DFT results

## Al4PAs3 (space group Cm)
GFN1-xTB (tight binding) results
K_0: 68 GPa

## Ge5 N8 Si1 (space group #166)
PET-OMat-S (machine-learned potential) results
K_0: 214 GPa

## body-centered cubic potassium
PBEsol results
K_0: 4 GPa
experiment: bulk modulus 3.2 GPa (experimental value quoted from Kittel's table)

## BiSbSe3 (space group R3m)
PBE+D3(BJ) results
K_0: 41 GPa